Computed values

formula & symmetry & case & functional & atomic volume [Å^3/atom] & experimental value \\
\hline
trigonal Ti$_{3}$AgSe$_{6}$ & P31m & treated as non-magnetic & r2SCAN meta-GGA & 24 & - \\
orthorhombic CsAsSeS$_{5}$ & Pmn2$_{1}$ & - & r²SCAN+rVV10 & 29 & - \\
In2GaO4 & Fd-3m & - & r2SCAN meta-GGA & 13 & - \\
monoclinic BiYO$_{4}$ & P2$_{1}$/c & - & HSE06+D3 & 13 & - \\
orthorhombic CuCsSe$_{2}$ & Cmcm & - & r²SCAN+rVV10 & 36 & - \\
YAcO3 & Pnma & - & HSE06 hybrid DFT & 16 & - \\
orthorhombic Al$_{3}$Be$_{2}$As$_{3}$Te$_{2}$ & Imm2 & - & r2SCAN meta-GGA & 23 & - \\
tetragonal BeLi$_{2}$O$_{2}$ & I$\bar{4}$2d & - & r2SCAN meta-GGA & 8 & - \\
rhombohedral BiTh$_{2}$Se & R$\bar{3}$m & - & r²SCAN+rVV10 & 30 & - \\
hexagonal Re$_{4}$TiN$_{3}$ & P$\bar{6}$m2 & - & r2SCAN meta-GGA & 11 & - \\
trigonal In$_{2}$Zr$_{2}$Na$_{2}$N & P$\bar{3}$m1 & - & r²SCAN+rVV10 & 22 & - \\
tetragonal Be$_{2}$CuCo & P4/mmm & - & r2SCAN meta-GGA & 9 & - \\
Sr2CdAs2 & Cmc21 & - & r²SCANh & 29 & volume = 28.52 Å³/atom (150 K, diffraction) \\
tetragonal MoZn$_{2}$O$_{4}$ & P4$_{1}$22 & - & r2SCAN meta-GGA & 11 & - \\
K3HgInS4 & P212121 & - & r2SCAN meta-GGA & 29 & - \\
tetragonal Pt$_{9}$Sc$_{10}$ & I4/m & - & r2SCAN meta-GGA & 18 & - \\
tetragonal Sn$_{2}$ZnHgP$_{4}$ & I$\bar{4}$2m & - & HSE06 hybrid DFT & 24 & - \\
Cu3AuGaAl3O8 & R-3m & - & r2SCAN meta-GGA & 10 & - \\
rhombohedral Hf$_{5}$Hg$_{4}$N$_{4}$ & R$\bar{3}$m & - & r2SCAN meta-GGA & 16 & - \\
tetragonal HgPd$_{3}$ & I4/mmm & - & r2SCAN meta-GGA & 16 & - \\
SrPbW2O8 & I-4 & - & r2SCAN meta-GGA & 15 & - \\
LiCoMnO4 & P4122 & - & r²SCANh & 9 & - \\
PbHf24Si7O64 & P-42m & - & r2SCAN meta-GGA & 11 & - \\
orthorhombic GaFe$_{3}$B$_{4}$ & Pmmm & - & r2SCAN meta-GGA & 9 & - \\
tetragonal CaZnC$_{2}$O$_{6}$ & P$\bar{4}$n2 & - & r2SCAN meta-GGA & 12 & - \\
rhombohedral Lu$_{4}$Sr$_{3}$O$_{9}$ & R32 & - & r2SCAN meta-GGA & 15 & - \\
hexagonal Os$_{3}$Ca$_{2}$Li & P6$_{3}$/mmc & - & DFT-LDA & 17 & - \\
BaMg3(PO4)2(SO4) & P-3 & - & r²SCAN+rVV10 & 12 & - \\
monoclinic Ni$_{6}$TaTe$_{2}$ & C2/m & treated as non-magnetic & r2SCAN meta-GGA & 15 & - \\
hexagonal Mo$_{3}$Zn$_{2}$O$_{8}$ & P6$_{3}$mc & - & r²SCAN+U & 11 & volume = 10.94 Å³/atom (diffraction) \\
tetragonal SnIn$_{2}$CdP$_{4}$ & I$\bar{4}$ & - & r²SCAN+rVV10 & 25 & - \\
NbSi & Pnma & - & r2SCAN meta-GGA & 15 & - \\